{"compound": "Zn5S3Se2", "space_group": "R3m", "system": "(11-20) surface, 7.7 Å film", "method": "PBE+D3", "VBM depth below vacuum [eV]": 6.07}
{"compound": "SnSi2Ge", "space_group": "No. 160", "method": "DFT-HSE06", "calculated band gap Eg [eV]": 0.36}
{"compound": "TiTa2Si6", "space_group": "No. 21", "system": "(001)-oriented surface, 13.2 Å thick film", "method": "WC", "density of states within about 0.2 eV of the Fermi energy [states/eV per atom]": 0.598}
{"compound": "aluminium nitride", "space_group": "No. 216", "system": "(110)-oriented surface, 9.2 Å thick film", "method": "DFT (LDA)", "electron affinity (EA) [eV]": 3.21, "measured": "AlN (phase not stated): electron affinity = 1.9 eV (clean surface, approximate)"}
{"compound": "PtAgCu2", "space_group": "No. 25", "system": "(110)-oriented surface, 4.4 Å thick film", "method": "DFT-PBEsol", "remark": "doubtful", "density of states within about 0.2 eV of the Fermi energy [states/eV per atom]": 0.506}
{"compound": "InAl4P3As2", "space_group": "No. 8", "method": "DFT-r2SCAN", "calculated largest energy gap near the Fermi level [eV]": 1.555, "calculated HOMO-LUMO energy gap ΔEHL [eV]": 1.555}
{"compound": "arsenopyrite (iron arsenide sulfide)", "system": "(010)-oriented surface, 8.4 Å thick film", "method": "DFT-HSE06", "remark": "doubtful: the step to a band edge, which was taken from another method's bands, may not hold here", "VBM depth below vacuum [eV]": 5.00}
{"compound": "Li2MgMn3O8", "space_group": "No. 166", "method": "optB88-vdW", "maximum spin magnetic moment on a single atom [μB]": 2.714, "measured": "Li2MgMn3O8 (cation-ordered cubic spinel, P4332): ordered moment = 3 μB (powder, for Mn, 1.8 K, SQUID magnetisation isotherm up to 7 T)"}
{"compound": "TiMoC", "space_group": "No. 156", "system": "(11-20)-oriented surface, 7.5 Å thick film", "method": "DFT-PBE", "surface energy per unit area [J m⁻²]": 2.98}
{"compound": "MgZn5O6", "space_group": "No. 156", "system": "substitutional Cl impurity at the O site (ClO) (site 1 of 6), site fraction 1/24", "method": "PBE+D3", "remark": "doubtful: it includes the strain energy of another functional's geometry", "substitutional energy [eV]": 2.99}
{"compound": "NaCl-type cadmium monosulfide", "system": "(001)-oriented surface, 10.8 Å thick film", "method": "DFT-HSE06", "electron affinity (EA) [eV]": 4.37, "measured": "CdS (P63mc): electron affinity = 4.5 eV (approximate value)"}
{"compound": "BaCa3Zn2N4", "space_group": "No. 38", "system": "substitutional O impurity at the N site (ON) (site 2 of 4), site fraction 1/12", "method": "DFT-PBE", "cell parameter a [angstrom]": 5.337, "b [angstrom]": 5.394, "length of lattice vector c [angstrom]": 12.66, "mean distance between the dopant and the closest atom [angstrom]": 1.866, "ΔV/V (per-atom volumes) [%]": 0.007}
{"compound": "InGa5N6", "space_group": "Pm", "system": "C substituting for N (site 6 of 6), 8.33% C", "method": "DFT-PBE", "remark": "doubtful", "total spin moment per cell [μB]": 0.126, "maximum spin magnetic moment on a single atom [μB]": 0.027}
{"compound": "Ga2TeSe", "space_group": "No. 156", "method": "PBE+D3", "average electron effective mass [m_e]": 0.08}
{"compound": "beta-cristobalite silicon(IV) oxide", "space_group": "No. 122", "system": "neutral Cu interstitial defect (Cu_i), (001)-oriented, in-plane biaxial strain of +1%, supercell size 24 atoms", "method": "DFT-PBE", "maximum displacement of a host atom from its unrelaxed position [angstrom]": 0.044}
{"compound": "Ga6N5As", "space_group": "No. 156", "method": "SCAN", "remark": "doubtful: the average over energy may be far from the value at the Fermi level itself, and can even change the other way", "density of states within about 0.4 eV of the Fermi energy [states/eV per atom]": 0.117}
{"compound": "LiCaGaAs2", "space_group": "No. 156", "system": "(11-20)-oriented surface, 8.3 Å thick film", "method": "DFT-PBEsol", "calculated band gap Eg [eV]": 0.64}
{"compound": "Cd6Se3Te2S", "space_group": "No. 8", "method": "DFT-PBEsol", "average volume per atom [Å³ per atom]": 29.5}
{"compound": "Al2In2PAs2Sb", "space_group": "No. 65", "method": "DFT (LDA)", "remark": "doubtful: it includes the strain energy of another functional's geometry", "energy of mixing ΔE_mix (reference states: In4PAs2Sb and Al4PAs2Sb, both in space group Cmmm) [meV atom⁻¹]": 58.38}
{"compound": "In4GaAs4Sb", "space_group": "No. 160", "system": "(11-20)-oriented surface, 6.5 Å thick film", "method": "PET-OMAD-S (machine-learned potential)", "surface energy per unit area [J m⁻²]": 0.54}
{"compound": "HfVO4", "space_group": "No. 11", "method": "SevenNet-l3i5 (machine-learned potential)", "average volume per atom [Å³ per atom]": 18.8}
{"compound": "Ge2PBr", "space_group": "No. 31", "system": "2D form, 2 monolayers", "method": "HSEsol", "VBM depth below vacuum [eV]": 5.86}
{"compound": "SnSSe", "space_group": "No. 156", "system": "2D form, layer count 1", "method": "PBE+D3", "remark": "doubtful", "VBM depth below vacuum [eV]": 6.07}
{"compound": "lanthanum monoxide", "space_group": "No. 225", "system": "(110)-oriented surface, 5.4 Å thick film", "method": "DFT-PBEsol", "surface energy per unit area [J m⁻²]": 1.51}